Calculated properties

Compound  Symmetry  System  Method  Remark  Result  lab value
gamma-gallium selenide  -  +2% biaxial strain parallel to (0001)  optB88-vdW  -  energy relative to the unstrained cell 6.410 meV/atom; mean in-plane stress, positive in tension 1.850 GPa  -
C3 Ge1 Pb4  P-43m  -  PET-MAD-S 1.6 (machine-learned potential)  -  volume 22 Å³/atom  -
Fe2 Mo2 Nb1 Sc1  Imm2  under uniaxial strain of +1% in the [010] direction  TPSS  -  density of states within about 0.2 eV of the Fermi level 0.973 states/eV per atom  -
ordered Sn0.75Si0.25C  P-43m  -2.4% biaxial strain parallel to (001)  PET-OMat-S (machine-learned potential)  -  energy relative to the unstrained cell 14.17 meV/atom; mean in-plane stress, positive in tension -6.633 GPa  -
ordered Ba0.5Ca0.5SnO3  P4/mmm  -  MACE-MPA-0+D3(BJ) (machine-learned potential)  -  elastic constant C44 71.15 GPa; Poisson's ratio (Hill average) 0.263; longitudinal speed of sound in a polycrystal 6.510 km/s; transverse speed of sound in a polycrystal 3.693 km/s; elastic Debye temperature 509.9 K  -
Li5PS4Cl2  Amm2  -  PET-OMAD-S (machine-learned potential)  -  volume 18 Å³/atom  -
HfVNb2N4  P2/m  +1.6% biaxial strain in the (100) plane  r2SCAN meta-GGA  -  density of states within about 0.2 eV of the Fermi level 0.593 states/eV per atom; energy relative to the unstrained cell 7.196 meV/atom; mean in-plane stress, positive in tension 7.025 GPa  -
Al1 Ga5 N6  P3m1  +1.2% biaxial strain parallel to (0001)  HSE06@PBE  -  calculated smallest direct gap 3.357 eV  -
La8O8STe3  P4/mmm  -  GGA-PBEsol  doubtful  hole mass (harmonic mean over directions) 0.549 m_e  -
delta-niobium nitride  -  -  GGA-PBE  -  volume 11 Å³/atom  volume 10.47 Å³/atom (diffraction)
TiTaN2  P-6m2  at 4 GPa  WC  -  density of states within about 0.2 eV of the Fermi level 0.421 states/eV per atom; mean Fermi velocity 3.993 10⁵ m/s  -
In1 S3 Sb1  C2/m  -  PBE+D3(BJ)  doubtful  density of states within about 0.2 eV of the Fermi level 0.174 states/eV per atom  -
Ni1 Ru1  P4/mmm  under uniaxial strain of +1.5% in the [100] direction  WC  -  density of states within about 0.2 eV of the Fermi level 1.344 states/eV per atom; mean Fermi velocity 3.808 10⁵ m/s  -
arsenopyrite-type RuAsS  -  -  SevenNet-l3i5 (machine-learned potential)  -  volume 17 Å³/atom  -
aluminum monoxycarbide  P-6m2  -  r2SCAN meta-GGA  -  calculated band gap 2.5 eV  -
2H delafossite cuprous aluminate  -  -  GGA-PBE  -  lattice constant a 2.884 Å; lattice constant c 11.41 Å; density 4.951 g/cm³; mean distance to the nearest neighbour 1.894 Å  a = 2.863, c = 11.314 Å (delafossite, 2H); CuAlO2 (rhombohedral, R-3m): density 5.104 g/cm³ (X-ray)
Co1 Ni2 Ru1 Si8  Cmmm  +2.25% biaxial strain parallel to (001)  GGA-PBE  -  density of states within about 0.4 eV of the Fermi level 0.282 states/eV per atom; energy relative to the unstrained cell 8.743 meV/atom; mean in-plane stress, positive in tension 4.631 GPa  -
Al2 N1 P1  P-6m2  -  rev-vdW-DF2  doubtful: the cell is unstable against strain in DFT  elastic constant C11 177.2 GPa; elastic constant C12 202.7 GPa; elastic constant C13 29.57 GPa; elastic constant C33 44.76 GPa; elastic constant C44 12.41 GPa  -
Cu3 Pt1  Pm-3m  -  GGA-PBE  without LO-TO splitting  highest zone-center phonon frequency 223 cm-1  -
ordered W0.5Mo0.5S0.5Se1.5  Cm  -  DFT-LDA  -  calculated smallest direct gap 1.295 eV  -
Al3 As1 P2  Cc  -  r2SCAN meta-GGA  doubtful  mean electron effective mass 0.32 m_e  -
hexagonal-diamond Ge  P63/mmc  -  r2SCAN meta-GGA  -  volume 23 Å³/atom  Ge (Fd-3m): volume 22.64 Å³/atom (298 K, diffraction)
FeSi  P63/mmc  started as wurtzite  SevenNet-l3i5 (machine-learned potential)  -  volume 14 Å³/atom  -
paraelectric lithium niobate  -  at 4.5 GPa  GGA-PBEsol  -  change in volume -2.735 %  -
Co1 Fe3 Mn1 Ni1  P4mm  -  DFT-LDA  -  density 9.511 g/cm³; mean distance to the nearest neighbour 2.397 Å; lattice constant a 2.398 Å; lattice constant c 10.32 Å; mean distance from the Mn site to its 14 nearest neighbours 2.541 Å  -
Au1 Pb2 Sn2  Ccc2  -  GGA-PBEsol  -  formation energy -0.1 eV/atom  -
Ir3 Ru1 Sn4  R3  -  r2SCAN meta-GGA  -  density of states at the Fermi level 0.708 states/eV per atom  -
titanium dioxide  P3_221  -1.6% biaxial strain parallel to (0001)  GGA-PBE  without LO-TO splitting  highest zone-center phonon frequency 963 cm-1  unstrained TiO2 (rutile, P42/mnm): highest zone-centre phonon 24.78 THz (B2g mode, Raman scattering)
ordered NbTe1.5Se0.5  -  two-dimensional crystal, cell parameters taken from Hf2Te3Se  DFT-LDA  -  density of states within about 0.2 eV of the Fermi level 1.033 states/eV per atom  -
ordered Si2.5Ge0.5N4  Pm  -1.5% biaxial strain parallel to (001)  GGA-PBE  -  mean electron effective mass 0.47 m_e  -
Ag1 S2 Ti1  R3m  cell parameters taken from AgZrS2  GGA-PBE  doubtful  density of states within about 0.2 eV of the Fermi level 0.584 states/eV per atom; spin polarisation near the Fermi level 50.18 %  -
In6PAs2Sb3  Pm  -  SCAN  doubtful: it includes the strain energy of another functional's geometry  formation energy -0.2 eV/atom  -